{"formula": "Mg4CuGa", "sg": "I422, No. 97", "case": "(110) in-plane biaxial strain of +2.4%, no out-of-plane cell relaxation", "xc": "r2SCAN-L", "density of states within about 0.2 eV of the Fermi level [states/eV per atom]": 0.359}
{"formula": "SrPdAs", "sg": "P-6m2, No. 187", "xc": "AM05", "remark": "doubtful: the average over energy may be far from the value at the Fermi level itself, and can even change the other way", "density of states within about 0.2 eV of the Fermi level [states/eV per atom]": 0.527}
{"formula": "CoAu5Al2Bi2", "sg": "P3m1, No. 156", "xc": "GGA-PBEsol", "density of states within about 0.2 eV of the Fermi level [states/eV per atom]": 0.398}
{"formula": "Fe3Cu4", "sg": "R3, No. 146", "case": "+1.5% (10-10) biaxial strain", "xc": "HSE12", "remark": "doubtful: the cells may be in different spin or electronic states, so their differences needn't come from the stated change", "density of states within about 0.2 eV of the Fermi level [states/eV per atom]": 0.255, "spin polarisation near the Fermi level [%]": -19.99, "largest spin moment on one atom [μB]": 3.271}
{"formula": "TiAg", "sg": "Pm-3m, No. 221", "xc": "DFT-LDA", "density of states within about 0.2 eV of the Fermi level [states/eV per atom]": 1.139, "mean Fermi velocity [10⁵ m/s]": 2.683, "spin polarisation near the Fermi level [%]": 3.25, "largest spin moment on one atom [μB]": 0.786, "energy relative to the P4/mmm structure [meV/atom]": 90.22}
{"formula": "L12 FePd3", "sg": "Pm-3m", "measured": "ordered moment = 2.73 μB (ordered AuCu3 type, for Fe)", "xc": "PBEsol+SOC", "density of states within about 0.2 eV of the Fermi level [states/eV per atom]": 0.905, "largest spin moment on one atom [μB]": 3.246, "largest orbital moment on one atom, in size [μB]": 0.075}
{"formula": "TaCo", "sg": "Pnma, No. 62", "xc": "r2SCAN meta-GGA", "density of states within about 0.2 eV of the Fermi level [states/eV per atom]": 0.565, "shear modulus (Hill average) [GPa]": 86.04, "Young's modulus (Hill average) [GPa]": 231.0, "Poisson's ratio (Hill average)": 0.342, "longitudinal speed of sound in a polycrystal [km/s]": 5.036, "transverse speed of sound in a polycrystal [km/s]": 2.466}
{"formula": "Au4Ag2Cd3", "sg": "C2/m", "xc": "r2SCAN+D3(BJ)", "density of states within about 0.2 eV of the Fermi level [states/eV per atom]": 0.304}